Ti4NbAl2C3 [R3m] by WC → DOS within ~0.4 eV of EF 0.349 states/eV per atom
TaMoC2 [P-6m2] by LDA → unit-cell edge length a 2.930 Å, cell parameter along the c axis 5.634 Å
Na3SbS4 [I-43m] by r²SCAN+D3(BJ) → relative permittivity εr (electronic contribution, averaged over directions) 4.366, static refractive index n(0) averaged over directions 2.090, Δn (ne − no) 0.000
theta-Al2O3 [C2/m], (100) surface, 17.4 Å film by LDA → surface energy per unit area 0.93 J/m2 [experiment: Al2O3 (phase not stated): mean surface energy 0.905 J/m² (face)]
HfTiSi4 [Amm2], Al substituting for Si (site 3 of 4), 25% Al by LDA → DOS within ~0.4 eV of EF 0.316 states/eV per atom
cotunnite (PbCl2), (010) surface plane, t_film = 9.0 Å by PET-OMAD-S (machine-learned potential) → surface energy per unit area 0.13 J/m2
B1 PbSe by PBE → computed smallest valence-to-conduction band gap at the same k-point 0.444 eV [experiment: smallest direct gap 0.29 eV (rocksalt, 300 K)]
MoReS3Se [Pmn21], nanosheet, 1-layer slab by LDA (remark: doubtful) → work function φ 4.47 eV
ordered Si0.5Ge0.5(010) surface [Cm], film thickness: 7.9 Å, termination: H by PBEsol → surface formation energy with respect to the bulk and H2 molecules 0.268 J/m2
layered LiCoO2, with +2% equibiaxial strain applied parallel to (0001) by PBE → unit-cell edge length a 2.905 Å, cell parameter along the c axis 13.86 Å [experiment: unstrained LiCoO2 (HT-LCO, layered, R-3m): a = 2.816, c = 14.08 Å]
Cd2Zn2Se3S [Fmm2] by PBEsol → enthalpy of formation -0.62 eV per atom
Hf4TiC2N3 [Cm], Bi(Hf) defect (site 2 of 4), sublattice concentration 1/12 by PBEsol → DOS within ~0.4 eV of EF 0.281 states/eV per atom
ilmenite NaSbO3 [R-3], neutral Sb vacancy, 40-atom cell by SCAN → M_tot per cell 5 Bohr magnetons, maximum atom-resolved spin moment 0.647 Bohr magnetons
K2Au3, (100) slab, thickness ≈ 7 Å, Ag substituted for the outermost Au by PBEsol (remark: doubtful) → DOS within ~0.2 eV of EF 0.306 states/eV per atom
In3GaAlP5(11-20) surface [R3m], t_film = 4.0 Å by r²SCAN → surface energy per unit area 0.61 J/m2
GaTe [R3m], nanosheet, 4-layer stack by PBE+D3(BJ) → average nearest-neighbor distance ⟨dNN⟩ 2.564 Å, geometric thickness (center to center of the outermost atoms) 29.89 Å, average interlayer distance d 8.293 Å
MnFeCo(100) surface [Fmm2], t_film = 6.8 Å by PBEsol (remark: doubtful) → DOS within ~0.2 eV of EF 1.387 states/eV per atom, DOS spin polarization near EF -3.26 %, maximum atom-resolved spin moment 3.673 Bohr magnetons
Bi4Te3S3, sheet by PBE0@PBE → computed Eg 1.55 eV
Rh2CoNiTi3Al [Amm2] by PET-OMat-S (machine-learned potential) → cell volume per atom 14.0 Å³/atom
α-PbO2-type SnO2 by PBE → cell volume per atom 12.2 Å³/atom [experiment: SnO2 (P42/mnm): volume 11.97 Å³/atom (diffraction)]
zinc-blende GaSb [F-43m], (110) surface, 11.0 Å film by revPBE → ionization potential 4.45 eV [experiment: ionisation energy 4.76 eV (single crystal, (110) face, photoelectric threshold)]
Sb2S2BrI [Pmn21], nanosheet, 2-layer stack by PBE+D3(BJ) → ionization potential 5.63 eV
MoReS4 [Pm], nanosheet, 1-layer slab by PBE+D3(BJ) → work function φ 4.48 eV
SnSi5C4Ge2 [P1], neutral Si(i) defect, 24-atom simulation cell, with respect to the elemental phases by r²SCAN → formation energy E_f 3.68 eV